First-principles data

We ran MS1 on a Br substitutional on Cl in a sheet of CoO$_{8}$Cl$_{2}$ (1 in 6) and found that its calculated widest band gap in the vicinity of the Fermi level is 2.589 eV and its calculated energy gap between occupied and unoccupied states is 2.589 eV. When a Li substitutional on Si in Lu$_{2}$SiO$_{5}$ (space group #14) (1 in 4) is calculated with r²SCAN, the calculated widest band gap in the vicinity of the Fermi level is 3.631 eV and the calculated energy gap between occupied and unoccupied states is 0.840 eV. Measurements on undoped Lu2SiO5 (C2/c) find an optical gap of 6.6 eV (8 K). We ran HSE06 on the neutral Al vacancy (site 1 of 2) in indium aluminum nitride In$_{3}$AlN$_{4}$ (space group #6) (32-atom cell) and found that its calculated widest band gap in the vicinity of the Fermi level is 1.029 eV, its calculated energy gap between occupied and unoccupied states is 1.029 eV, its net magnetic moment of the simulation cell (spin only) is 3 Bohr magnetons and its largest on-site spin moment is 0.746 Bohr magnetons. When a Zn substitutional on In in calcium indium chloride CaInCl$_{3}$ (space group #63) (1 in 6) is calculated with HSE06, the calculated widest band gap in the vicinity of the Fermi level is 1.835 eV, the calculated energy gap between occupied and unoccupied states is 1.835 eV, the net magnetic moment of the simulation cell (spin only) is 1 Bohr magnetons and the largest on-site spin moment is 0.391 Bohr magnetons. When Al substituting for Hg in Cd2HgS2Se (space group Cmc21) (1 in 6) is calculated with HSE06, the calculated widest band gap in the vicinity of the Fermi level is 1.364 eV and the calculated energy gap between occupied and unoccupied states is 0.000 eV. When the calcium gold oxide CaAu$_{2}$O$_{4}$ (space group #88) is calculated with HSE06, the calculated widest band gap in the vicinity of the Fermi level is 3.434 eV and the calculated energy gap between occupied and unoccupied states is 3.434 eV. When the neutral O vacancy (6-fold site) in magnesium titanium oxide Mg$_{6}$TiO$_{8}$ (space group #225) (30-atom cell) is calculated with HSE06, the calculated widest band gap in the vicinity of the Fermi level is 2.458 eV and the calculated energy gap between occupied and unoccupied states is 1.985 eV. We ran LDA on a neutral Sn antisite on the Pt site in SnPt$_{2}$S$_{2}$Se$_{4}$ (space group #12) (27-atom cell) and found that its calculated widest band gap in the vicinity of the Fermi level is 0.532 eV and its calculated energy gap between occupied and unoccupied states is 0.532 eV. We ran HSE06+D3(BJ) on Mg2CdSn3O6 (space group P1) and found that its calculated widest band gap in the vicinity of the Fermi level is 2.541 eV and its calculated energy gap between occupied and unoccupied states is 2.541 eV. We ran HSE06+D3(BJ) on a Cl substitutional on S (site 3 of 3) in HfSn$_{3}$S$_{3}$Se$_{5}$ (space group #156) (1 in 9) and found that its calculated widest band gap in the vicinity of the Fermi level is 0.656 eV and its calculated energy gap between occupied and unoccupied states is 0.000 eV. We ran HSE06 on the francium rubidium lutetium fluoride Fr$_{2}$RbLuF$_{6}$ (space group #225) and found that its calculated widest band gap in the vicinity of the Fermi level is 7.686 eV and its calculated energy gap between occupied and unoccupied states is 7.686 eV. When an Au substitutional on Mn in scandium manganese sulfide Sc$_{2}$MnS$_{4}$ (space group #12) (1 in 4) is calculated with mBEEF, the calculated widest band gap in the vicinity of the Fermi level is 0.982 eV and the calculated energy gap between occupied and unoccupied states is 0.025 eV. When a Cd substitutional on Hg in magnesium mercury selenide Mg$_{3}$HgSe$_{4}$ (space group #31) (1 in 4) is calculated with DD-RSH-CAM, the calculated widest band gap in the vicinity of the Fermi level is 3.218 eV and the calculated energy gap between occupied and unoccupied states is 3.218 eV. When the rubidium zirconium fluoride Rb$_{2}$ZrF$_{6}$ (space group #164) is calculated with LDA, the calculated widest band gap in the vicinity of the Fermi level is 6.872 eV and the calculated energy gap between occupied and unoccupied states is 6.872 eV. We ran HSE06 on Ti substituting for Fe in ε-FeSi (space group P213) (12.5% Ti) and found that its calculated widest band gap in the vicinity of the Fermi level is 0.704 eV and its calculated energy gap between occupied and unoccupied states is 0.704 eV. When undoped FeSi (cubic, P213) is measured, the band gap is 0.06 eV (approximate, below 100 K; gap closes at higher temperature). We ran DSH on a Bi substitutional on Ti in LN-type ZnTiO$_{3}$ (1 in 8) and found that its calculated widest band gap in the vicinity of the Fermi level is 1.745 eV, its calculated energy gap between occupied and unoccupied states is 1.454 eV, its net magnetic moment of the simulation cell (spin only) is 1 Bohr magnetons and its largest on-site spin moment is 0.161 Bohr magnetons. Experimentally, undoped ZnTiO3 (R-3) has a band gap of 3.1 eV. We ran rev-vdW-DF2 on a Bi substitutional on Se (site 3 of 3) in MoSSe (space group #156) (1 in 12) (remark: doubtful: the moment doesn't fit the electron count, so bands are partly filled on this k-mesh) and found that its calculated widest band gap in the vicinity of the Fermi level is 0.406 eV and its calculated energy gap between occupied and unoccupied states is 0.000 eV. Experimentally, MoSSe (Janus 1H monolayer, P3m1) has an optical gap of 1.75 eV (monolayer, 77 K, photoluminescence). When the neutral O vacancy (3-fold site) in calcium tin oxide CaSn$_{2}$O$_{5}$ (space group #63) (48-atom cell) is calculated with DD-r2SCANH, the calculated widest band gap in the vicinity of the Fermi level is 3.165 eV and the calculated energy gap between occupied and unoccupied states is 3.165 eV. When the neutral C vacancy (site 2 of 3) in Si$_{6}$C$_{5}$Ge (space group #21) (72-atom cell) is calculated with HSE06, the calculated widest band gap in the vicinity of the Fermi level is 0.668 eV and the calculated energy gap between occupied and unoccupied states is 0.668 eV. When an As substitutional on Se in MgTl$_{2}$SiSe$_{4}$ (space group #121) (1 in 16) is calculated with HSE06, the calculated widest band gap in the vicinity of the Fermi level is 0.870 eV and the calculated energy gap between occupied and unoccupied states is 0.000 eV. When a Nb substitutional on Zn in zincblende ZnTe (1 in 16) is calculated with HSE06, the calculated widest band gap in the vicinity of the Fermi level is 0.854 eV, the net magnetic moment of the simulation cell (spin only) is 3 Bohr magnetons and the largest on-site spin moment is 1.851 Bohr magnetons. Measurements on undoped ZnTe (F-43m) find a band gap of 2.26 eV. We ran HSE06 on the yttrium indium oxide YInO$_{3}$ (space group #185) and found that its calculated widest band gap in the vicinity of the Fermi level is 3.567 eV and its calculated energy gap between occupied and unoccupied states is 3.567 eV. In the lab, YInO3 (P63cm) shows a band gap of 3.8 eV (powder, diffuse reflectance edge). We ran r²SCAN on the neutral Sc vacancy in ScSeS (space group #12) (36-atom cell) and found that its calculated widest band gap in the vicinity of the Fermi level is 0.321 eV and its calculated energy gap between occupied and unoccupied states is 0.000 eV. When a Sb substitutional on P (site 8 of 8) in indium gallium phosphide InGa$_{7}$P$_{8}$ (space group #160) (1 in 24) is calculated with PBEsol, the calculated widest band gap in the vicinity of the Fermi level is 1.068 eV and the calculated energy gap between occupied and unoccupied states is 1.068 eV.